Simulation summary

| Crystal | Space group | System | Functional | Remark | Result | experiment |
|---|---|---|---|---|---|---|
| V4AuC2S | P-6m2, #187 | - | r²SCAN+D3(BJ)-ATM | - | density of states within about 0.2 eV of the Fermi energy 0.668 states/eV per atom | - |
| BaTlSb | P6_3mc, #186 | (10-10) facet, 16.7 Å thin film | PBEsol | - | surface energy γ 0.69 J/m^2 | - |
| BaSr3Bi2S | I4mm, #107 | - | r²SCAN+SOC | - | directionally averaged hole effective mass (harmonic mean) 0.181 m0 | - |
| LiSr3IrO6 | R-3c, #167 | point defect Ba_{Sr}, substitution level 1/12 | PET-OMat-S (machine-learned potential) | - | substitutional energy 0.59 eV | - |
| Li2ZrO3 | Cmmm | - | LDA | - | calculated lowest direct bandgap 4.080 eV | Li2ZrO3 (C2/c): smallest direct gap 5.5 eV (powder, UV-vis diffuse reflectance) |
| In2Ga3Al2Sb7 | Imm2, #44 | neutral point defect V_{Sb} (site 3 of 7), supercell size: 28 atoms, reference: pure elements | PBEsol | - | defect formation energy 2.03 eV | - |
| Sr2PbGe2 | Cmmm, #65 | - | MACE-MPA-0 (machine-learned potential) | - | formation energy -0.52 eV/atom | - |
| AuCu | Pm-3m, #221 | (110) facet, 10.8 Å thin film | EAM (force field) | - | surface energy γ 1.33 J/m^2 | - |
| Zn2MgCdS3Se | Pm, #6 | - | LDA | - | formation energy -0.89 eV/atom | - |
| CoFe2Se4 | C2/m, #12 | (010) facet, 6.9 Å thin film | BEEF-vdW | doubtful: it includes the strain energy of another functional's geometry | surface energy γ 0.60 J/m^2 | - |
| α-tungsten diphosphide | - | neutral point defect Cu_{i}, 36-atom supercell, P-rich conditions | AM05 | doubtful: it includes the strain energy of another functional's geometry | defect formation energy 1.81 eV | - |
| TmMn2Ge2 | I4/mmm, #139 | - | MS-PBEl | - | magnetic moment per atom 1.24 μB/atom | - |